Calculated properties

PBEsol gives AlBAs2 (P-4m2) (-0.5% uniaxial strain along [100]) a lattice constant c of 5.431 Å, a ρ of 4.333 g/cm3, an average nearest-neighbor distance of 2.212 Å, a shortest center-to-vertex distance in the Al coordination polyhedron of 2.402 Å, a longest Al bond length in the first coordination shell of 2.404 Å and a mean lateral strain ε_lat of 0.091 %.
When unstrained BPO4 (H0_7, I-4) is measured, a = 4.341, c = 6.653 Å. When unstrained BPO4 (I-4) is measured, the density is 2.81 g/cm³. r2SCAN predicts that cristobalite-like boron orthophosphate (+3% biaxial strain in the (100) plane) has a lattice constant c of 6.861 Å, a ρ of 2.623 g/cm3, an average nearest-neighbor distance of 1.480 Å and a strain perpendicular to the (100) plane of -0.061 %.
Measurements on unstrained SiC (2H (wurtzite), P63mc) find a = 3.08, c = 5.05 Å. Measurements on unstrained SiC (2H wurtzite, P63mc) find a density of 3.2 g/cm³ (single crystal, X-ray density, X-ray diffraction). PBEsol predicts that 2H-carborundum (+1.5% biaxial strain in the (10-10) plane) has a lattice constant c of 5.123 Å, a ρ of 3.142 g/cm3, an average nearest-neighbor distance of 1.889 Å, a shortest center-to-vertex distance in the Si coordination polyhedron of 1.889 Å, a longest Si bond length in the first coordination shell of 1.921 Å and a strain perpendicular to the (10-10) plane of -0.476 %.
PBEsol gives tetragonal GeSiC2 (P-4m2, no. 115) (+1% biaxial strain in the (100) plane) a lattice constant c of 4.497 Å, a ρ of 4.595 g/cm3, an average nearest-neighbor distance of 1.922 Å, a shortest center-to-vertex distance in the Ge coordination polyhedron of 1.973 Å, a longest Ge bond length in the first coordination shell of 1.982 Å and a strain perpendicular to the (100) plane of -0.316 %.
As measured, unstrained MoC (simple hexagonal, P-6m2) has a = 2.9, c = 2.81 Å. As measured, unstrained MoC (γ, hexagonal, P-6m2) has a density of 8.7 g/cm³. PBEsol gives γ-molybdenum monocarbide (P-6m2, no. 187) (-1.5% uniaxial strain along [11-20]) a lattice constant c of 2.812 Å, a ρ of 8.900 g/cm3, an average nearest-neighbor distance of 2.172 Å, a shortest center-to-vertex distance in the C coordination polyhedron of 2.172 Å, a longest C bond length in the first coordination shell of 2.183 Å and a mean lateral strain ε_lat of 0.330 %.
PBEsol predicts that tetragonal GaAl2N3 (I4/mmm, no. 139) (+3% uniaxial strain along [100]) has a lattice constant c of 12.18 Å, a ρ of 5.175 g/cm3, an average nearest-neighbor distance of 2.011 Å, a shortest center-to-vertex distance in the Ga coordination polyhedron of 2.061 Å, a longest Ga bond length in the first coordination shell of 2.090 Å and a mean lateral strain ε_lat of -0.499 %.
PBEsol gives tetragonal Ga2AlAs3 (I-4m2, no. 119) (+1.5% uniaxial strain along [100]) a lattice constant c of 16.89 Å, a ρ of 4.670 g/cm3, an average nearest-neighbor distance of 2.464 Å, a shortest center-to-vertex distance in the Al coordination polyhedron of 2.459 Å, a longest Al bond length in the first coordination shell of 2.470 Å and a mean lateral strain ε_lat of -0.375 %.
PBEsol predicts that tetragonal InAlP2 (P-4m2, no. 115) (-2.4% uniaxial strain along [100]) has a lattice constant c of 5.736 Å, a ρ of 3.759 g/cm3, an average nearest-neighbor distance of 2.409 Å, a shortest center-to-vertex distance in the In coordination polyhedron of 2.516 Å, a longest In bond length in the first coordination shell of 2.524 Å and a mean lateral strain ε_lat of 0.666 %.
Experiment gives unstrained ZrH2 (I4/mmm) a density of 5.74 g/cm³. Experiment gives unstrained ZrH2 (body-centred tetragonal, I4/mmm) a = 3.522, c = 4.449 Å (powder, X-ray diffraction). PBEsol gives epsilon-zirconium(II) hydride (-3.6% uniaxial strain along [100]) a lattice constant c of 4.473 Å, a ρ of 5.803 g/cm3, an average nearest-neighbor distance of 2.046 Å, a shortest center-to-vertex distance in the H coordination polyhedron of 2.046 Å, a longest H bond length in the first coordination shell of 2.291 Å and a mean lateral strain ε_lat of 1.674 %.
In experiments on PbTiO3 (P4mm), a = 3.902, c = 4.156 Å (tetragonal perovskite, single crystal, 298 K, neutron diffraction). r2SCAN predicts that tetragonal PbTiO3 (P4mm) (remark: doubtful) has a lattice constant c of 4.363 Å.
Experimentally, unstrained Zn (hcp, P63/mmc) has a = 2.66, c = 4.94 Å (298 K). PBEsol gives hcp Zn (P63/mmc) (+1.5% biaxial strain in the (11-20) plane) (remark: doubtful) a lattice constant c of 4.970 Å and a longest Zn bond length in the first coordination shell of 2.916 Å.